DFT results

Task: estimate the PW91 result for CuTaO3 in No. 63 (remark: doubtful: it relaxed to a cell whose proportions differ from the given one's by over 8%).
Answer: lowest q = 0 optical phonon frequency ν_opt (minus sign if imaginary) 36.34 cm^-1

Q: What does PBE give for GeTiO4 in No. 65 (in the unit cell of GeSiO4)?
A: The lowest q = 0 optical phonon frequency ν_opt (minus sign if imaginary) is -103.0 cm^-1, the orientationally averaged electronic relative permittivity εr,∞ is 5.577 and the directionally averaged long-wavelength refractive index is 2.361.

Task: estimate the PET-OMat-S (machine-learned potential) result for GeSi7 in No. 6 (strained +4.5% in shear between [010] and [100]).
Answer: lowest q = 0 optical phonon frequency ν_opt (minus sign if imaginary) 84.57 cm^-1

Task: estimate the PBEsol result for half-Heusler yttrium platinum bismuthide.
Answer: lowest q = 0 optical phonon frequency ν_opt (minus sign if imaginary) 116.3 cm^-1

Task: estimate the PET-MAD-S 1.6 (machine-learned potential) result for Hf3TiSe8 in No. 12.
Answer: lowest q = 0 optical phonon frequency ν_opt (minus sign if imaginary) 42.98 cm^-1

Q: What does GFN1-xTB (tight binding) give for boron nitride in No. 187 (+1% biaxial strain parallel to (0001))?
A: The lowest q = 0 optical phonon frequency ν_opt (minus sign if imaginary) is 11.82 cm^-1.

Q: What does PET-OMAD-S (machine-learned potential) give for gallium tantalate in No. 141 (in the unit cell of AlTaO4)?
A: The lowest q = 0 optical phonon frequency ν_opt (minus sign if imaginary) is 61.91 cm^-1.

Q: What does PBEsol give for fluorite-type LuH2 in Fm-3m?
A: The lowest q = 0 optical phonon frequency ν_opt (minus sign if imaginary) is 998.9 cm^-1.

Task: estimate the r2SCAN+rVV10 result for tetragonal LaOBiS2 (+0.75% strain applied along the [110] axis).
Answer: lowest q = 0 optical phonon frequency ν_opt (minus sign if imaginary) -91.79 cm^-1

Task: estimate the PBE result for CuGaSiO4 in No. 9 (-1.5% biaxial strain parallel to (001)).
Answer: lowest q = 0 optical phonon frequency ν_opt (minus sign if imaginary) 81.46 cm^-1

Q: What does r2SCAN give for Sc3AlN4 in No. 139 (biaxially strained by +1% in the (001) plane, cell otherwise fixed)?
A: The lowest q = 0 optical phonon frequency ν_opt (minus sign if imaginary) is -148.2 cm^-1.

Task: estimate the SevenNet-0 (machine-learned potential) result for In6GaP7 in No. 160.
Answer: lowest q = 0 optical phonon frequency ν_opt (minus sign if imaginary) 31.87 cm^-1

Q: What does PBEsol give for Sr2PdO3 in Immm (+2% uniaxial strain along [001], other dimensions held)?
A: The lowest q = 0 optical phonon frequency ν_opt (minus sign if imaginary) is -165.1 cm^-1.

Task: estimate the SevenNet-0 (machine-learned potential) result for CoCuAl2 in No. 123 (remark: doubtful: it relaxed to a cell whose proportions differ from the given one's by over 8%).
Answer: lowest q = 0 optical phonon frequency ν_opt (minus sign if imaginary) 88.04 cm^-1

Q: What does MACE-MPA-0 (machine-learned potential) give for PrPdInO4 in No. 107?
A: The lowest q = 0 optical phonon frequency ν_opt (minus sign if imaginary) is -115.9 cm^-1.

Q: What does rev-vdW-DF2 give for wurtzite SiGe in No. 186?
A: The lowest q = 0 optical phonon frequency ν_opt (minus sign if imaginary) is 69.63 cm^-1.

Task: estimate the PBEsol result for rock-salt strontium telluride in No. 225 (-2.4% biaxial strain parallel to (111)).
Answer: lowest q = 0 optical phonon frequency ν_opt (minus sign if imaginary) 124.1 cm^-1, orientationally averaged electronic relative permittivity εr,∞ 6.337, directionally averaged long-wavelength refractive index 2.517 and extraordinary minus ordinary refractive index 0.013
Experimentally, unstrained SrTe (Fm-3m) has a refractive index of 2.408 (at 589 nm).

Task: estimate the PBEsol result for HgZnS2 in No. 156.
Answer: lowest q = 0 optical phonon frequency ν_opt (minus sign if imaginary) 40.95 cm^-1

Q: What does PET-MAD-S 1.6 (machine-learned potential) give for PbSnAs2 in No. 187?
A: The lowest q = 0 optical phonon frequency ν_opt (minus sign if imaginary) is -47.56 cm^-1.

Q: What does PBE give for cubic perovskite potassium tantalate?
A: The lowest q = 0 optical phonon frequency ν_opt (minus sign if imaginary) is -49.28 cm^-1.

Task: estimate the MACE-MPA-0 (machine-learned potential) result for Pb2TiSnO6 in No. 160.
Answer: lowest q = 0 optical phonon frequency ν_opt (minus sign if imaginary) -99.14 cm^-1

Task: estimate the PBEsol result for a 2D form of aluminum chloride (biaxial in-plane strain ε = +3%).
Answer: lowest q = 0 optical phonon frequency ν_opt (minus sign if imaginary) 102.7 cm^-1

Q: What does PET-MAD-S 1.6 (machine-learned potential) give for Zn2Br3I in P-6m2?
A: The lowest q = 0 optical phonon frequency ν_opt (minus sign if imaginary) is -33.73 cm^-1.

Q: What does PET-OMat-S (machine-learned potential) give for GaB2Al3N6 in P31m?
A: The lowest q = 0 optical phonon frequency ν_opt (minus sign if imaginary) is 202.4 cm^-1.

Q: What does MACE-MPA-0 (machine-learned potential) give for Ta2W2CN3 in No. 156?
A: The lowest q = 0 optical phonon frequency ν_opt (minus sign if imaginary) is 30.14 cm^-1.

Q: What does PBE give for AlB2-type hafnium diboride in No. 191?
A: The lowest q = 0 optical phonon frequency ν_opt (minus sign if imaginary) is 436.9 cm^-1.

Q: What does SevenNet-0 (machine-learned potential) give for PtNiAgCu5 in Pmm2?
A: The lowest q = 0 optical phonon frequency ν_opt (minus sign if imaginary) is 81.38 cm^-1.

Q: What does PBEsol give for yttrium orthoaluminate in No. 167?
A: The lowest q = 0 optical phonon frequency ν_opt (minus sign if imaginary) is 12.47 cm^-1, the orientationally averaged electronic relative permittivity εr,∞ is 4.278, the directionally averaged long-wavelength refractive index is 2.068 and the extraordinary minus ordinary refractive index is -0.048.
As measured, YAlO3 (Pnma) has a size of the birefringence of 0.017 (single crystal, at 589 nm). As measured, YAlO3 (orthorhombic distorted perovskite (Pbnm), Pnma) has an electronic permittivity of 3.625 (single crystal, along b, 300 K, spectroscopic ellipsometry). As measured, YAlO3 (orthorhombic, Pnma) has a refractive index of 1.938 (single crystal, at 589 nm, birefringent).

Q: What does SevenNet-l3i5 (machine-learned potential) give for GaAlNP in No. 156 (+0.8% biaxial strain parallel to (0001))?
A: The lowest q = 0 optical phonon frequency ν_opt (minus sign if imaginary) is 56.19 cm^-1.

Task: estimate the PET-OMat-S (machine-learned potential) result for Y2Mg3Cd5 in No. 38.
Answer: lowest q = 0 optical phonon frequency ν_opt (minus sign if imaginary) -34.88 cm^-1

Task: estimate the GFN1-xTB (tight binding) result for CoNiSi2 in No. 123.
Answer: lowest q = 0 optical phonon frequency ν_opt (minus sign if imaginary) 74.14 cm^-1

Task: estimate the PET-OMat-S (machine-learned potential) result for NiCuAl in No. 216.
Answer: lowest q = 0 optical phonon frequency ν_opt (minus sign if imaginary) 197.2 cm^-1